Simulation summary

[hybrid DFT (HSE06)] NiBaO₃ (P6₃mc), +3% uniaxial strain along [11-20], other dimensions held: calculated band gap = 3.24 eV
[hybrid DFT (HSE06)] BeTe (F-43m): calculated band gap = 2.71 eV [expt.: band gap 2.8 eV (indirect)]
[r²SCAN+rVV10] face-centered cubic Ag: calculated band gap = 0.00 eV [expt.: band gap 0 eV (a metal, no gap)]
[DFT (r2SCAN)] ZrGeO₄ (Cmmm): calculated band gap = 1.99 eV
[LMBJ] Zn₃Hg₂MgS₆ (P3m1): calculated band gap = 2.07 eV
[DFT-PBEsol] GaNi₂Ti₂ (Cmmm): calculated band gap = 0.00 eV
[ωB97X] GaAl3N4 (Cm): calculated band gap = 10.10 eV [expt.: Al0.75Ga0.25N (alloy, wurtzite, P63mc): band gap 5.25 eV (film, 300 K, deep-UV photoluminescence)]
[hybrid DFT (HSE06)] In₅N₂PSb₂ (Imm2): calculated band gap = 0.00 eV
[EV93] YLiS₂ (I4̄2d): calculated band gap = 3.45 eV
[MS-PBEl] Mo₂Ti₃Nb₄ (P3̄m1): calculated band gap = 0.00 eV
[DFT (r2SCAN)] Ag4RhNi (I422): calculated band gap = 0.00 eV
[hybrid DFT (HSE06)] IrNiGe4 (P4/mmm): calculated band gap = 0.00 eV
[r²SCANh] AgInTe2O8 (C2/m): calculated band gap = 1.26 eV
[hybrid DFT (HSE06)] SnAlCu (F4̄3m): calculated band gap = 0.00 eV
[HSE03] AuHf₄C₂S (P6̄m2): calculated band gap = 0.00 eV
[hybrid DFT (HSE06)] Fr2AgAsCl6 (Fm-3m), -1.2% biaxial strain in the (001) plane: calculated band gap = 2.10 eV